First-principles data

TaW$_2$Ru (#216)
functional: LDA
DOS within ~0.2 eV of E$_F$: 0.750 states/eV per atom
G$_{VRH}$: 127.0 GPa
isotropic Young's modulus in the Voigt–Reuss–Hill (VRH) scheme: 334.9 GPa
C11: 473.2 GPa
C12: 224.7 GPa
C44: 128.8 GPa

rhombohedral LaFeO3 (R-3c)
functional: revTPSS
remark: doubtful: it includes the strain energy of another functional's geometry
formation energy from the elements: -2.4 eV/atom
experiment: LaFeO3 (Pnma): formation enthalpy -1374 kJ/mol, or -2.848 eV/atom (298 K)

InGa$_2$AlSb$_4$ (#111), (001) plane strained biaxially by +2%
functional: r²SCAN
E$_{strain}$: 5.983 meV atom⁻¹
average in-plane stress (σ$_{xx}$ + σ$_{yy}$)/2 (tensile > 0): 1.529 GPa

Cs$_2$PtH$_6$ (#225)
functional: HSEsol
computed bandgap energy: 4.8 eV

Co$_2$RuSi$_2$ (#69)
functional: r2SCAN+rVV10
DOS within ~0.4 eV of E$_F$: 1.086 states/eV per atom

Bi$_2$ScO$_4$F (#12)
functional: r²SCAN
formation energy from the elements: -2.3 eV/atom

Zr$_8$Co$_2$NiPt (#89)
functional: GGA-PBEsol
DOS within ~0.4 eV of E$_F$: 1.202 states/eV per atom
G$_{VRH}$: 29.23 GPa
isotropic Young's modulus in the Voigt–Reuss–Hill (VRH) scheme: 81.81 GPa
C11: 185.3 GPa
C12: 145.0 GPa
C13: 96.20 GPa

Ti (P6/mmm)
functional: HSEsol
volume per atom: 16 Å^3/atom
experiment: Ti (P63/mmc): volume 17.66 Å³/atom (diffraction)

divanadium pentoxide (#2), +2% [100] uniaxial strain
functional: DD-r2SCANH
computed bandgap energy: 3.9 eV
experiment: unstrained V2O5 (orthorhombic layered (Pmmn)): optical gap 2.3 eV (single crystal, 300 K, transmission EELS)

orthorhombic CuGeO3 (Pmma), -1.5% uniaxial strain along [010], other dimensions held
functional: r²SCAN
remark: not the ground state
largest local magnetic moment (spin contribution): 0.687 μ_B

AuC$_2$N$_3$ (#63), (001) plane strained biaxially by +2.4%
functional: HSE06+D3
volume per atom: 16 Å^3/atom

chalcopyrite CuTlTe$_2$
functional: LDA
DOS within ~0.2 eV of E$_F$: 0.134 states/eV per atom
G$_{VRH}$: 16.78 GPa
isotropic Young's modulus in the Voigt–Reuss–Hill (VRH) scheme: 45.18 GPa
C11: 62.32 GPa
C12: 42.93 GPa
C13: 42.03 GPa

silver(I) dicyanamide (#62), (001) plane strained biaxially by +1%
functional: PET-OMat-S+D3(BJ) (machine-learned potential)
volume per atom: 15 Å^3/atom
experiment: unstrained AgC2N3 (Pnma): volume 14.53 Å³/atom (diffraction)

Pd$_4$Te (#114)
functional: r²SCAN
formation energy from the elements: -0.2 eV/atom

zinc-blende CdTe (F-43m), +4.5% shear strain between [001] and [110]
functional: HSE
computed bandgap energy: 1.4 eV
experiment: unstrained CdTe (β, F-43m): band gap 1.44 eV (300 K)

Ti$_4$ZrV$_3$C$_4$ (#160)
functional: PET-OMAD-S (machine-learned potential)
G$_{VRH}$: 55.82 GPa
isotropic Young's modulus in the Voigt–Reuss–Hill (VRH) scheme: 149.2 GPa
C11: 245.8 GPa
C12: 108.0 GPa
C13: 94.52 GPa
C33: 287.8 GPa

KHg$_2$GaTe$_4$ (#121)
functional: r²SCAN
ρ: 5.959 g/cc
average nearest-neighbor distance ⟨d$_{NN}$⟩: 2.778 angstrom
unit cell dimension a: 7.473 angstrom
c lattice constant: 10.18 angstrom
mean bond length between the K site and its 4 nearest neighbours: 3.384 angstrom

Fe$_4$Ir (#87)
functional: HISS
volume per atom: 13 Å^3/atom

YTiPt (#129)
functional: HSE
volume per atom: 21 Å^3/atom

lutetium monosilicide (#63), in the unit cell of ScSi
functional: HSE
computed bandgap energy: 0.0 eV
experiment: unstrained LuSi (Cmcm): band gap 0 eV (metallic, no gap)

TaSe2 (P-6m2), -1% biaxial strain in the (0001) plane
functional: r2SCAN+D3(BJ)
frequency of the lowest Γ-point optical mode (negative values denote imaginary frequencies): 14.67 1/cm

calcium metastannate (#63), +2% [100] uniaxial strain
functional: r2SCAN0
computed bandgap energy: 5.3 eV
experiment: unstrained CaSnO3 (Pnma): band gap 4.4 eV (powder, diffuse reflectance)

Rh2O3(II)-type gallium sesquioxide, -2% [001] uniaxial strain
functional: r²SCAN
E$_{strain}$: 3.690 meV atom⁻¹
stress along the uniaxial loading direction (positive for tension): -6.369 GPa

BaCd2O3 (P-3m1)
functional: r²SCAN
average nearest-neighbor distance ⟨d$_{NN}$⟩: 2.454 angstrom
unit cell dimension a: 3.552 angstrom
c lattice constant: 8.449 angstrom
mean bond length between the Ba site and its 6 nearest neighbours: 2.643 angstrom